Formula	Symmetry	Case	Functional	Remark	Result	expt.
PtNi7Si8	Cm, #8	[010] axis strained uniaxially by -3%	DFT-PBE	-	density of states within about 0.4 eV of the Fermi energy 0.312 states/eV per atom; tension-positive uniaxial stress -1.859 GPa	-
BaSrMn2O5	Pmc2_1, #26	ferromagnetic (010) sheets with alternating magnetization	DFT-PBE	-	ρ_calc 5.607 g/cm3; average nearest-neighbor distance ⟨dNN⟩ 2.085 Å	-
Sc2I3Br3	R3	-	r2SCAN+D3(BJ)	-	calculated smallest valence-to-conduction band gap at the same k-point 2.675 eV	-
baddeleyite titania	-	(100) in-plane biaxial strain of +3%, no out-of-plane cell relaxation	WC	doubtful: it includes the strain energy of another functional's geometry	strain energy 19.00 meV per atom	-
HfSiC2	R3m, #160	-	DFT (LDA)	-	lowest optical phonon frequency at Γ (imaginary shown as negative) 125.3 cm^-1	-
vacancy-ordered double perovskite rubidium hexachlorotellurate	-	ε_biax = -1.2% in the (001) plane	DFT-PBE	-	lowest optical phonon frequency at Γ (imaginary shown as negative) -27.59 cm^-1; mean clamped-ion dielectric constant 3.134; direction-averaged n(0) 1.770; birefringence (ne − no) -0.001	unstrained Rb2TeCl6 (Fm-3m): refractive index 1.867 (powder, at 589 nm, grain immersion in white light)
AgAuSSe	R3m, #160	-	DFT (r2SCAN)	-	formation energy per atom 0.1 eV per atom	-
InP (indium(III) phosphide)	-	ε_biax = +3% in the (001) plane	Vashishta (force field)	-	atomic volume 26 Å³ per atom	unstrained InP (F-43m): volume 25.41 Å³/atom (diffraction)
Si3CGe2	Cm	-	DFT-PBEsol	-	density of states within about 0.4 eV of the Fermi energy 0.153 states/eV per atom	-
Ni3Si (trinickel silicide)	Pm-3m, #221	(111) in-plane biaxial strain of +3.6%, no out-of-plane cell relaxation	PET-OMat-S (machine-learned potential)	-	lowest optical phonon frequency at Γ (imaginary shown as negative) 146.2 cm^-1	-
Ba3HfTi2O9	Amm2, #38	[001] axis strained uniaxially by +2.4%	hybrid DFT (HSE06)	-	calculated bandgap energy 4.2 eV	-
Rb2Sn2O5	P4/mmm	-1.2% uniaxial strain along [100]	SevenNet-0 (machine-learned potential)	-	strain energy 0.448 meV per atom; tension-positive uniaxial stress -0.707 GPa	-